Benchmark for KSbO3 (R-3)

Lattice constant c. Calculations give 18.59 Å with DFT-PBE, 18.25 Å with DFT-PBEsol and 18.31 Å with DFT-r2SCAN. In the lab it is 18.213 Å (powder) and 18.25 Å (E2_2 (ilmenite type)).

Volume. Calculations give 15.43 Å³/atom with PBE0, 15.63 Å³/atom with rev-vdW-DF2, 15.52 Å³/atom with vdW-DF3-opt2, 15.08 Å³/atom with DFT (LDA), 16.08 Å³/atom with CHGNet 0.3.0 (machine-learned potential), 16.12 Å³/atom with DFT-PBE, 15.46 Å³/atom with DFT-PBEsol, 15.58 Å³/atom with optB86b-vdW, 15.39 Å³/atom with DFT-r2SCAN, 16.87 Å³/atom with RPBE, 15.25 Å³/atom with r2SCANh, 15.17 Å³/atom with r2SCAN+rVV10, 15.56 Å³/atom with SevenNet-l3i5+D3(BJ) (machine-learned potential) and 15.43 Å³/atom with DFT-HSE06. In the lab it is 15.11 Å³/atom (diffraction).

Lattice constant a. Calculations give 5.48 Å with DFT-PBE, 5.419 Å with DFT-PBEsol and 5.397 Å with DFT-r2SCAN. Experiment gives 5.361 Å (diffraction).